PBEsol predicts that rhombohedral ordered ZnGa$_{1.5}$In$_{0.5}$O$_4$ (#166) has a Voigt–Reuss–Hill shear modulus of 75.14 GPa, a VRH-averaged elastic modulus E of 196.9 GPa, an elastic tensor component C$_{11}$ of 281.7 GPa, an elastic tensor component C$_{12}$ of 120.2 GPa and an elastic tensor component C$_{13}$ of 108.7 GPa.
r2SCAN gives orthorhombic Hf$_2$V$_2$N$_3$ (#44) a formation enthalpy of -1.29 eV atom⁻¹.
SevenNet-l3i5 (machine-learned potential) predicts that monoclinic MgPbSn$_4$Se$_6$ (#10) has a compression modulus of 49 GPa.
r2SCAN predicts that monoclinic In$_4$NSbPAs (#8) ([010] axis strained uniaxially by +1.5%) has a min. optical phonon freq. at Γ (imag. as negative) of 41.63 1/cm.
r2SCAN predicts that rhombohedral Al$_4$AsBi$_3$ (#160) (remark: without LO-TO splitting) has a highest optical phonon frequency at Γ of 347 1/cm.
HSE06 predicts that cubic PdCu$_2$Al (#216) has a formation enthalpy of -0.47 eV atom⁻¹.
GFN1-xTB (tight binding) predicts that rhombohedral ordered In$_{0.4}$Al$_{0.6}$P$_{0.8}$Sb$_{0.2}$ (#160) (remark: without LO-TO splitting) has a highest optical phonon frequency at Γ of 455 1/cm.
LMBJ gives trigonal ordered Rb$_{0.5}$Na$_{0.5}$AgSe (#164) a reciprocal of the direction-averaged inverse hole effective mass of 0.347 m_0.
HSE06 predicts that InGa2AlP2As2 (Cm) has a crystallographic density D$_x$ of 4.467 g/cm3, a ⟨d$_{NN}$⟩ of 2.419 Å, an a-axis lattice constant of 13.33 Å, a b lattice parameter of 4.007 Å, a c-axis lattice parameter of 6.966 Å and a β (conventional cell) of 100.0 deg.
PBEsol gives Ti2RuAl3 (P3m1) a formation enthalpy of -0.19 eV atom⁻¹.
optPBE-vdW gives tetragonal La$_3$AuGa$_2$ (#123) (under biaxial strain of -0.75% in the (001) plane) a cell volume per atom of 27.1 A^3/atom.
PET-OMat-S (machine-learned potential) predicts that Sc2GaAlN4 (I-4) has a cell volume per atom of 12.8 A^3/atom.
PET-OMAD-S (machine-learned potential) gives monoclinic GaAlS$_2$Se (#8) ([010] axis strained uniaxially by -1.2%) a cell volume per atom of 22.3 A^3/atom.
LAK predicts that cubic Ba$_2$LuFeO$_6$ (#225) (remark: not the ground state) has a formation enthalpy of -2.76 eV atom⁻¹.
HSE06+BSE predicts that HfSnO4 (Cmmm) (-2.25% biaxial strain in the (100) plane, other dimensions held) has a 589 nm refractive index with excitonic contributions included of 2.053.
r2SCAN+SOC gives Ga5BN6 (P3m1) a reciprocal of the direction-averaged inverse hole effective mass of 0.521 m_0.
r2SCAN gives orthorhombic ordered K$_{0.25}$Rb$_{0.75}$ClF (#38) a cell volume per atom of 24.1 A^3/atom.
rVV10 gives trigonal V$_3$S$_4$Se$_2$ (#156) (in the Sn$_3$S$_4$Se$_2$ lattice) a net magnetization of 0.37 μB per atom.
r2SCAN predicts that hcp cadmium ([11-20] axis strained uniaxially by -1.5%) has a min. optical phonon freq. at Γ (imag. as negative) of 32.18 1/cm.
HSE03 predicts that PdNi2AgCu2 (Cmmm) (remark: doubtful) has a cell volume per atom of 16.1 A^3/atom.
MACE-MPA-0 (machine-learned potential) gives rhombohedral ordered Cd$_{0.5}$Zn$_{0.5}$S$_{0.75}$Te$_{0.25}$ (#160) (under biaxial strain of -2% in the (0001) plane) (remark: without LO-TO splitting) a highest optical phonon frequency at Γ of 305 1/cm.
HSE06 gives orthorhombic Sr$_4$Au$_6$GaSi (#42) a cell volume per atom of 25.2 A^3/atom.
HISS predicts that AgCuIn2S2Te2 (C2) has a cell volume per atom of 27.1 A^3/atom.
In experiments on unstrained Y2O3 (Ia-3), the thermal conductivity is 13.5 W/(m K) (approximate value) and the thermal conductivity is 12.8 W/(m K) (295 K). In experiments on unstrained Y2O3 (cubic, Ia-3), the thermal conductivity is 13.4 W/(m K) (single crystal). PBEsol predicts that A-type yttrium oxide (#164) ([1-100] axis strained uniaxially by +1.5%) has a min. optical phonon freq. at Γ (imag. as negative) of 139.6 1/cm, an isotropic average of the lattice thermal conductivity tensor at room temperature of 5.551 W m⁻¹ K⁻¹, a phonon thermal conductivity perpendicular to the c-axis at room temperature of 5.541 W m⁻¹ K⁻¹, a c-axis κ$_{lat}$ at room temperature of 5.571 W m⁻¹ K⁻¹ and a direction-averaged lattice contribution to the thermal conductivity at room temperature with every element isotopically pure of 5.553 W m⁻¹ K⁻¹.
PBEsol predicts that tetragonal LaAuGa$_6$ (#123) has an elastic tensor component C$_{33}$ of 143.0 GPa, an elastic tensor component C$_{44}$ of 48.31 GPa, a Poisson's ratio from the Hill-averaged bulk and shear moduli of 0.296, a polycrystalline P-wave velocity of 4.114 km/s, a v$_t$ (polycrystal) of 2.214 km/s and a Debye temperature (elastic) of 274.3 K.
r2SCAN+rVV10 gives trigonal GeTe$_2$ (germanium ditelluride) (#164) a cell volume per atom of 27.1 A^3/atom.
MS-B86bl predicts that Ti2Ru3Al (P4/mmm) (+3.6% biaxial strain in the (001) plane, other dimensions held) has an E$_{strain}$ of 53.75 meV per atom and a mean in-plane stress (negative in compression) of 16.55 GPa.
WC predicts that rhombohedral Zr$_6$Nb (#148) has a density of states within about 0.2 eV of the Fermi energy of 1.425 states/eV per atom.
In experiments on Ba3V2O8 (R-3m), the optical gap is 4.0 eV (rhombohedral, fundamental absorption boundary, optical absorption). HSE06 predicts that palmierite-type barium orthovanadate has a calculated energy band gap of 5.38 eV.
SevenNet-l3i5 (machine-learned potential) predicts that cubic TiSiO$_4$ (titanium orthosilicate) (#216) has a Voigt–Reuss–Hill shear modulus of 24.25 GPa, a VRH-averaged elastic modulus E of 67.55 GPa, an elastic tensor component C$_{11}$ of 126.2 GPa, an elastic tensor component C$_{12}$ of 94.51 GPa, an elastic tensor component C$_{44}$ of 32.29 GPa and a Poisson's ratio from the Hill-averaged bulk and shear moduli of 0.393.
PBEsol gives orthorhombic LaNi$_2$PC (#63) a min. optical phonon freq. at Γ (imag. as negative) of 113.1 1/cm.
PBEsol predicts that CuPt-ordered Ga$_{0.5}$Al$_{0.5}$As has a cell volume per atom of 22.8 A^3/atom.